Computed values

Q: What does LDA+U give for C₁₄H₂₀CuF₁₂N₂O₂ (P2/c) (at 1.5 GPa)?
A: The max. atomic spin moment m_s is 0.565 μB.

Task: estimate the HSE06 result for Lu₂IrCo (P4/mmm).
Answer: magnetic moment per atom 0.15 μ_B/atom

Task: estimate the rVV10 result for C4H12F4O2Se2Sn2 (P-1) (at 2 GPa).
Answer: electron effective mass m* 1.60 m0

Task: estimate the PBEsol result for Cs3Na6SbAs2O12 (I222) (remark: doubtful).
Answer: hole effective mass (harmonic mean over directions) 2.117 m0

Q: What does PBEsol give for SnSiGeO₆ (P1) (+2.4% biaxial strain in the (010) plane, other dimensions held)?
A: The electron effective mass m* is 0.49 m0.

Task: estimate the BEEF-vdW result for Ba₆Ni₅O₁₅ (R32) (at 9 GPa).
Answer: magnetic moment per atom 0.08 μ_B/atom

Task: estimate the PBEsol result for RbKCu₂F₆ (I422) (at 4 GPa).
Answer: calculated bandgap 0.00 eV

Task: estimate the SCAN+rVV10 result for CrSeS (P3m1).
Answer: magnetic moment per atom 0.74 μ_B/atom

Task: estimate the r2SCAN result for B₇NP₆ (I-4m2) (+3% biaxial strain in the (001) plane).
Answer: hole effective mass (harmonic mean over directions) 0.327 m0, strain energy per atom 24.09 meV per atom and mean biaxial stress (tension positive) 11.56 GPa

Q: What does MS2 give for Mg₃MoO₆ (R3)?
A: The calculated minimum direct energy gap is 2.826 eV.

Q: What does HSE06 give for Hf₂OCl₅ (I4/mmm)?
A: The calculated bandgap is 0.00 eV.

Q: What does MACE-MPA-0 (machine-learned potential) give for TaNi3AlGa (Pmma)?
A: The polycrystalline shear wave velocity is 2.619 km s⁻¹ and the Θ_D (elastic) is 373.2 K.

Task: estimate the r2SCAN result for TiPd₂Ag₄ (C2/m) (at 5 GPa).
Answer: longest center-to-vertex distance in the Ti coordination polyhedron 2.917 Å and (V − V_0)/V_0 -3.548 %

Task: estimate the LDA result for LiGa₂PSe₂ (I-4m2).
Answer: electron effective mass m* 0.14 m0

Q: What does r2SCAN give for AgTeS₂ (Pmn2₁)?
A: The a is 3.652 Å, the lattice parameter b is 7.484 Å, the lattice constant c is 7.297 Å, the theoretical density is 4.989 g cm⁻³, the mean NN distance is 2.371 Å and the minimum distance from Te to its nearest neighbors is 2.315 Å.

Q: What does WC give for Cs₅AgAs₂ (R-3m)?
A: The lowest zone-centre optic mode frequency (negative when imaginary) is 29.50 cm-1.

Q: What does r2SCAN give for PtS (P42/mmc) (+1.5% biaxial strain in the (001) plane)?
A: The a is 3.549 Å, the lattice constant c is 6.040 Å, the theoretical density is 9.916 g cm⁻³, the mean NN distance is 2.330 Å, the minimum distance from S to its nearest neighbors is 2.330 Å and the longest center-to-vertex distance in the S coordination polyhedron is 2.330 Å.
In the lab, unstrained PtS (P42/mmc) shows a density of 10.04 g/cm³ (298 K). In the lab, unstrained PtS (cooperite, tetragonal, P42/mmc) shows a = 3.47, c = 6.11 Å.

Task: estimate the r2SCAN result for K₄HgP₂ (R-3m) (+1% biaxial strain in the (11-20) plane).
Answer: average volume per atom 36.3 A^3/atom
As measured, unstrained K4HgP2 (R-3m) has a volume of 35.78 Å³/atom (diffraction).

Task: estimate the r2SCAN result for Ir₅Mn (Pm) (at 4 GPa).
Answer: magnetic moment per atom 0.40 μ_B/atom

Q: What does r2SCAN give for Hg₇Ag₂ (P-31m)?
A: The enthalpy of formation is 0.08 eV atom⁻¹.

Task: estimate the OFR2 result for CsMg₂Cu₂As₃ (Pmmm).
Answer: electronic DOS in a window of about ±0.2 eV centered on the Fermi energy 0.498 states/eV per atom

Q: What does N12 give for Cu₂CrGaO₄ (P-3m1) (spins parallel) (remark: doubtful: the cell isn't fully relaxed)?
A: The max. atomic spin moment m_s is 2.767 μB.

Q: What does HSE06 give for SrPtIn (Pnma)?
A: The calculated bandgap is 0.00 eV.

Q: What does PBEsol give for Mg2Ge2P3As (Pm) (-2% uniaxial strain along [001])?
A: The average volume per atom is 22.6 A^3/atom.